WC gives rock-salt BaTe (Fm-3m) (+1.5% uniaxial strain along [110]) (remark: doubtful) an electron effective mass m* of 0.36 m_e.

DFT-PBEsol gives WGe₂Ru (Fm3̄m) a C44 of 36.71 GPa, a VRH Poisson's ratio of 0.396, an isotropic aggregate V_P of 4.842 km s⁻¹, an isotropic aggregate V_S of 2.007 km s⁻¹ and a Debye temperature from elastic wave velocities of 278.6 K.

vdW-DF-cx predicts that zeta′-SnAu₅ has a formation enthalpy of 0.0 eV/atom. In the lab, it shows a formation enthalpy of -34.8 kJ/mol, or -0.0601 eV/atom (ζ′, hcp).

DFT (LDA) predicts that zinc silicon nitride (R3̄m) ((0001) in-plane biaxial strain of -0.8%) has an orientationally averaged effective hole mass (harmonic average) of 0.658 m_e.

DFT-PBEsol gives TiWAl6 (P4/mmm) (remark: without LO-TO splitting) an ω_max(Γ) of 374 cm^-1.

DFT-PBEsol gives sphalerite (zinc(II) sulfide) (uniaxial strain ∥ [110]: +1%) an orientationally averaged effective hole mass (harmonic average) of 0.354 m_e, a Voigt–Reuss–Hill shear modulus of 34.53 GPa, a Hill-averaged Young's modulus of 90.33 GPa, an energy relative to the unstrained structure of 0.363 meV atom⁻¹ and a VRH Poisson's ratio of 0.308. As measured, ZnS (F-43m) has a Young's modulus of 74 GPa (polycrystal, CVD, treated at high temperature and pressure). As measured, unstrained ZnS (F-43m) has a shear modulus of 31.5 GPa (295 K, Voigt-Reuss-Hill average of measured elastic constants). As measured, unstrained ZnS (sphalerite, F-43m) has a Poisson's ratio of 0.29 (CVD material). As measured, unstrained ZnS (zincblende, F-43m) has a hole mass of 0.59 m_e (300 K).

DFT-PBEsol gives AlBNP (P3m1) (-1.5% [11̄00] uniaxial strain, lateral dimensions fixed) an average distance from each atom to its closest neighbor of 1.757 angstrom, a shortest B–X distance (X in the first shell) of 1.591 angstrom and a maximum distance from B to its first-shell neighbors of 1.591 angstrom.

HSE06@PBE gives Cd₂SSe (P4̄m2) (uniaxial strain ∥ [001]: +2%) a calculated minimum direct energy gap of 1.590 eV.